First-principles data

We ran HSE06 on SrNb2O6 (P-3) and found that its V/N is 14.4 Å³ per atom. Experiment gives SrNb2O6 (P21/c) a volume of 13.18 Å³/atom (diffraction).